Simulation summary

Ag2CoAl3 (#156) was studied in MACE-MPA-0 (machine-learned potential), where its formation energy equals 0.0 eV/atom.

Au2GeO3 (#44) was studied in hybrid DFT (HSE06) (remark: doubtful), where its calculated electronic band gap equals 0.9 eV.

Mg2Ge2Se3Te3 (#8) (+2% (001) biaxial strain) was studied in r2SCAN+rVV10 (remark: doubtful: the gap is so narrow that the bands may be crossed or inverted), where its calculated electronic band gap equals 0.1 eV.

Within v2-sregTM, NbAu (#123) is found to have a density of electronic states g(E) within roughly 0.2 eV on either side of the Fermi level of 0.852 states/eV per atom and an average Fermi velocity of 5.261 10⁵ m/s.

Within WC, antiperovskite Ba3SnO (pressurized to 6 GPa) is found to have an average volume per atom of 28 A^3/atom. In experiments on Ba3SnO (Pm-3m) at ambient pressure, the volume is 32.34 Å³/atom (diffraction).

Within DFT (r2SCAN), AuRhO2 (#166) (+5.4% shear deformation between [1-100] and [0001]) (remark: doubtful: two programs disagree under PBEsol) is found to have a hole conductivity effective mass (directional harmonic mean) of 2.190 mₑ and a median of the optical transition energies of 3.485 eV.

Within hybrid DFT (HSE06), SrReF6 (#166) (same cell size and shape as BaReF6) is found to have a mean nearest-neighbour (NN) spacing of 2.070 Å and a mean Sr-site bond distance (CN = 12) of 2.871 Å.

HfTiGe (#129) (+1% (110) biaxial strain) was studied in DFT (r2SCAN), where its density of electronic states g(E) within roughly 0.2 eV on either side of the Fermi level equals 0.762 states/eV per atom, its energy relative to the unstrained structure equals 3.259 meV per atom and its avg. in-plane stress (+ = tension) equals 3.062 GPa.